DFT results

1. Cs2VF2I4 (space group I4/mmm): BEEF-vdW magnetization M 0.1 μB per atom
2. KScS2 (space group No. 194): SevenNet-l3i5 (machine-learned potential) average volume per atom 23 Å^3/atom; vs expt.: KScS2 (R-3m): volume = 22.76 Å³/atom (292 K, diffraction)
3. ordered Mg0.75Zn0.25Se0.75Te0.25 (space group No. 25): MACE-MPA-0 (machine-learned potential) enthalpy of formation -1.0 eV per atom
4. delafossite AgScO2: hybrid DFT (HSE06) C13 78.23 GPa, C33 347.8 GPa, C44 12.85 GPa, ν_H 0.358
5. ordered Ga2.5Al0.5NSb2 (space group No. 156): rSCAN density of states N(E) averaged over approximately E_F ± 0.4 eV 0.132 states/eV per atom
6. LiPtPd2 (space group No. 123): MS-PBEl density of states N(E) averaged over approximately E_F ± 0.2 eV 0.731 states/eV per atom, mean carrier speed at the Fermi energy 4.121 10⁵ m/s
7. Ni5AgSe (space group No. 123): SevenNet-0 (machine-learned potential) lowest ω_opt(Γ) (< 0 if imaginary) 88.87 cm^-1
8. Au2BiScSe4 (space group No. 38): hybrid DFT (HSE06) calculated smallest direct gap 0.885 eV, median ħω of optical transitions 3.409 eV
9. Ni2AuAgSb4 (space group No. 10): PET-OMat-S (machine-learned potential) B_0 88 GPa
10. lithium cyanide (LiCN) (space group No. 9), at 0.5 GPa: DFT (PBEsol) G_VRH 5.84 GPa, VRH-averaged elastic modulus E 16.41 GPa, ν_H 0.404, longitudinal sound velocity v_l (polycrystalline) 5.234 km s⁻¹, polycrystalline transverse sound velocity 2.101 km s⁻¹
11. Ca4PdSe6 (space group R-3c): mBJ average electron effective mass 0.19 m0
12. Ta3Mn8Zn (space group P3m1): GAM magnetization M 0.5 μB per atom
13. MnTaSe3 (space group No. 11), at 4 GPa: rVV10 a-axis length 6.722 angstrom, unit cell dimension b 3.398 angstrom, c-axis length 9.101 angstrom, density 7.974 g/cm^3, nearest-neighbor distance averaged over all atoms 2.511 angstrom, distance from manganese to the closest atom in its first coordination shell 2.436 angstrom
14. V6WPd (space group No. 139): DFT (r2SCAN) B_0 219 GPa
15. MgCdScN (space group No. 6), Pm order with 33% unlike pairs: DFT (PBEsol) (remark: doubtful: the gap is so narrow that the bands may be crossed or inverted) calculated energy band gap 0.0 eV
16. SnZn2F6 (space group No. 189): HSE06@PBE calculated smallest direct gap 4.595 eV
17. Ga2AlN2P (space group Imm2), +0.5% biaxial strain in the (010) plane: DFT (r2SCAN) calculated energy band gap 0.6 eV
18. Ti3Ir2NiPb2Si (space group No. 38): rev-vdW-DF2 density of states N(E) averaged over approximately E_F ± 0.2 eV 0.728 states/eV per atom
19. α-tellurium(IV) oxide (space group No. 92), -2% uniaxial strain along [001]: SevenNet-0 (machine-learned potential) average volume per atom 16 Å^3/atom; vs expt.: unstrained TeO2 (P41212): volume = 14.70 Å³/atom (diffraction)
20. AgInSeTe (space group R3m), -1.2% biaxial strain in the (0001) plane: DFT (PBEsol) density of states N(E) averaged over approximately E_F ± 0.2 eV 0.283 states/eV per atom, mean carrier speed at the Fermi energy 3.494 10⁵ m/s, strain energy per atom 2.359 meV atom⁻¹, average in-plane stress (tensile positive) -0.936 GPa
21. caesium hexafluoroosmate(V) (CsOsF6) (space group No. 166), +1% uniaxial strain along [1-100], other dimensions held: AM05 magnetization M 0.4 μB per atom
22. Rh4Ni3 (space group Cm): PBEsol+DMFT largest screened d-shell local moment in the paramagnetic phase 0.259 μB, maximum instantaneous local moment of a d shell 1.292 μB, effective mass enhancement 1.589
23. SrAg3 (space group No. 166): DFT (r2SCAN) density of states N(E) averaged over approximately E_F ± 0.2 eV 0.337 states/eV per atom, mean carrier speed at the Fermi energy 8.721 10⁵ m/s
24. ReW3S7Te (space group No. 156): r2SCAN+D3(BJ)+SOC (remark: doubtful) density of states N(E) averaged over approximately E_F ± 0.4 eV 0.246 states/eV per atom, largest atomic spin magnetic moment 0.511 μB